DFT results

formula	space group	case	method	remark	result	measured
Zn₂SeTe	P3m1	-	Stillinger-Weber (force field)	-	elastic modulus C44 28.31 GPa; Poisson's ratio (Voigt–Reuss–Hill average) 0.316; isotropic aggregate VP 4.721 km/s; polycrystalline shear wave velocity 2.448 km/s; Debye temperature ΘD from the average sound velocity 276.6 K	-
Tl₃ClBr₂	P6̄m2	-	MACE-MPA-0 (machine-learned potential)	-	elastic modulus C44 9.15 GPa	-
Cu₂GaScO₄	P3̄m1	-	MACE-MPA-0 (machine-learned potential)	-	elastic modulus C44 25.57 GPa; Poisson's ratio (Voigt–Reuss–Hill average) 0.344; isotropic aggregate VP 6.120 km/s; polycrystalline shear wave velocity 2.984 km/s; Debye temperature ΘD from the average sound velocity 431.0 K	-
TaNbCN	P3m1	-	PET-MAD-S 1.6 (machine-learned potential)	-	elastic modulus C44 66.12 GPa; Poisson's ratio (Voigt–Reuss–Hill average) 0.367; isotropic aggregate VP 5.810 km/s; polycrystalline shear wave velocity 2.664 km/s; Debye temperature ΘD from the average sound velocity 374.3 K	-
Ga₂PAs	P3m1	in the unit cell of In₂PAs	GFN1-xTB (tight binding)	-	elastic modulus C44 23.43 GPa; Poisson's ratio (Voigt–Reuss–Hill average) 0.145; isotropic aggregate VP 4.081 km/s; polycrystalline shear wave velocity 2.630 km/s; Debye temperature ΘD from the average sound velocity 285.6 K	-
rock-salt LaTe	Fm-3m	-	DFT (LDA)	-	elastic modulus C44 7.56 GPa; Poisson's ratio (Voigt–Reuss–Hill average) 0.338	-
AgZn	Pm-3m	on the lattice of MnZn	DFT-PBE	-	elastic modulus C44 97.29 GPa; Poisson's ratio (Voigt–Reuss–Hill average) 0.397	-
SnSi₃	P4̄m2	-	GFN1-xTB (tight binding)	-	elastic modulus C44 38.40 GPa; Poisson's ratio (Voigt–Reuss–Hill average) 0.321; HV (empirical estimate) 4.932 GPa; isotropic aggregate VP 5.953 km/s; polycrystalline shear wave velocity 3.057 km/s; Debye temperature ΘD from the average sound velocity 352.9 K	-
AgNiAl₂	R3m	-	PET-OMat-S (machine-learned potential)	-	elastic modulus C44 41.38 GPa; Poisson's ratio (Voigt–Reuss–Hill average) 0.334; isotropic aggregate VP 5.053 km/s; polycrystalline shear wave velocity 2.522 km/s; Debye temperature ΘD from the average sound velocity 341.6 K	-
MoWRh₃Co₃	P4̄m2	-	SevenNet-0 (machine-learned potential)	-	elastic modulus C44 77.66 GPa; Poisson's ratio (Voigt–Reuss–Hill average) 0.407	-
AlGa₃SbP₃	R3m	-	GFN1-xTB (tight binding)	-	elastic modulus C44 28.53 GPa; Poisson's ratio (Voigt–Reuss–Hill average) 0.300; HV (empirical estimate) 4.730 GPa; isotropic aggregate VP 5.235 km/s; polycrystalline shear wave velocity 2.798 km/s; Debye temperature ΘD from the average sound velocity 325.4 K	-
Na4BaS2Br2	P4/mmm	-	DFT-PBEsol	doubtful: the cell is unstable against strain in DFT	elastic modulus C44 4.72 GPa; Poisson's ratio (Voigt–Reuss–Hill average) 0.346; isotropic aggregate VP 3.422 km/s; polycrystalline shear wave velocity 1.659 km/s; Debye temperature ΘD from the average sound velocity 176.5 K	-
PtPdNi₂	R3m	-	EAM (force field)	-	elastic modulus C44 52.79 GPa; Poisson's ratio (Voigt–Reuss–Hill average) 0.359; isotropic aggregate VP 4.445 km/s; polycrystalline shear wave velocity 2.084 km/s; Debye temperature ΘD from the average sound velocity 297.1 K	-
β-NiAl	-	-	DFT-PBE	-	elastic modulus C44 117.7 GPa; Poisson's ratio (Voigt–Reuss–Hill average) 0.307; isotropic aggregate VP 6.601 km/s; polycrystalline shear wave velocity 3.482 km/s; Debye temperature ΘD from the average sound velocity 504.3 K	C44 112 GPa (B2, single crystal, 298 K), Poisson's ratio 0.307
fluorite-type CoSi₂	Fm3̄m	-	DFT-PBE	-	elastic modulus C44 84.24 GPa	C44 84 GPa (single crystal, 298 K, ultrasonic)
Cd₂SeS	P4̄m2	-	Stillinger-Weber (force field)	-	elastic modulus C44 40.78 GPa; Poisson's ratio (Voigt–Reuss–Hill average) 0.240; isotropic aggregate VP 4.447 km/s; polycrystalline shear wave velocity 2.600 km/s; Debye temperature ΘD from the average sound velocity 288.9 K	-